PET-MAD-S 1.6 (machine-learned potential) gives Nb2Ti2CN3 in Cmmm a softest optical mode frequency at q = 0 (negative if unstable) of 118.1 cm^-1.

PET-OMat-S+D3(BJ) (machine-learned potential) gives NaNdS2 in R-3m (+1% biaxial strain in the (0001) plane) a cell volume per atom of 23.8 A^3/atom.

MACE-MPA-0 (machine-learned potential) predicts that ordered Mg0.5Zn0.5O in P3m1 (strained +3% in shear between [1-100] and [11-20]) has a softest optical mode frequency at q = 0 (negative if unstable) of 126.8 cm^-1.

HSE06@PBE gives ordered CdSe0.5Te0.5 in P3m1 a calculated VBM–CBM gap of 0.81 eV.

PET-MAD-S 1.6 (machine-learned potential) predicts that TaZr2NbSi4 in Pmmm has a cell volume per atom of 17.0 A^3/atom.

PET-MAD-S 1.6 (machine-learned potential) predicts that B2 ruthenium aluminide has a K_0 of 200 GPa. Experiment gives it a bulk modulus of 208 GPa (polycrystal, experimental column of Table 8).

DFT-LDA predicts that beta-antimony(III) telluride (P = 4 GPa) has a cell volume per atom of 28.4 A^3/atom. In experiments on Sb2Te3 (R-3m) at ambient pressure, the volume is 31.97 Å³/atom (302 K, diffraction).

GLLB-SC gives ordered Ge1.5Si1.5N4 in P-6 a calculated VBM–CBM gap of 5.18 eV.

PET-OMat-S (machine-learned potential) gives VPO5 in C2/c (remark: doubtful: it relaxed to a cell whose proportions differ from the given one's by over 8%) a cell volume per atom of 12.1 A^3/atom. In the lab, VPO5 (Pnma) shows a volume of 11.87 Å³/atom (diffraction).

MACE-MPA-0 (machine-learned potential) gives TaReB in Fmmm a softest optical mode frequency at q = 0 (negative if unstable) of -108.3 cm^-1.

r2SCAN+rVV10 predicts that Pb2FeTeO6 in Fm-3m (remark: doubtful) has a density of states within about 0.2 eV of the Fermi energy of 0.062 states/eV per atom and a spin polarization around the Fermi energy of -51.39 %.

GGA-PBEsol gives Sc2GaAl2P5 in Imm2 a harmonic average of the effective mass of holes over crystal directions of 0.506 m_0.

GGA-PBE gives Co6PdGaN2 in P4/mmm (strained +4.5% in shear between [110] and [001]) a calculated VBM–CBM gap of 0.00 eV.

GFN1-xTB (tight binding) gives WMoS2Se2 in P-6m2 a harmonic average of the effective mass of holes over crystal directions of 1.048 m_0, a shear modulus (VRH average) of 29.95 GPa, a modulus of elasticity (Hill average) of 75.82 GPa, an elastic modulus C11 of 166.7 GPa and an elastic modulus C12 of 31.82 GPa.

SevenNet-0+D3(BJ) (machine-learned potential) predicts that PbGeO4 in Pmn21 has a softest optical mode frequency at q = 0 (negative if unstable) of 68.54 cm^-1.

GGA-PBE predicts that AuFeV2O7 in C2 ((001) plane strained biaxially by +0.5%) has a cell volume per atom of 13.4 A^3/atom.

PBE+D3(BJ) gives LiAgAu2Br8 in P-1 a ΔH_f of -0.62 eV/atom.

GGA-PBE gives Pb2TeSeO6 in Pm (-3% axial strain along [010] at fixed cross-section) a calculated VBM–CBM gap of 2.44 eV.

GGA-PBEsol gives LaRu3Si2 in P6/mmm ((0001) plane strained biaxially by +1.2%) a cell volume per atom of 16.4 A^3/atom. In experiments on unstrained LaRu3Si2 (P63/m), the volume is 16.55 Å³/atom (diffraction).

PET-OMat-S (machine-learned potential) predicts that Ba2CoWO6 in Fm-3m (+1.5% biaxial strain in the (001) plane) has a cell volume per atom of 14.1 A^3/atom. Measurements on unstrained Ba2CoWO6 (Fm-3m) find a volume of 13.33 Å³/atom (diffraction).

DFT-LDA gives galena (PbS) in Fm-3m (remark: without LO-TO splitting) a highest Γ-point phonon frequency of 80 cm^-1. In experiments on PbS (Fm-3m), the highest zone-centre phonon is 65 cm⁻¹ (at 300 K).

PBE+D3(BJ) gives InGe2TaTe8 in Cm (+0.75% uniaxial strain parallel to [010]) a calculated VBM–CBM gap of 0.00 eV.

GGA-PBEsol predicts that MnS in R-3m (+1.2% biaxial strain in the (0001) plane) has an electron band mass of 0.72 m_0.

GFN1-xTB (tight binding) gives titanium(IV) sulfide in P63/mmc a density of states within about 0.2 eV of the Fermi energy of 0.430 states/eV per atom and a structural energy difference relative to the Fd-3m form of 96.34 meV per atom.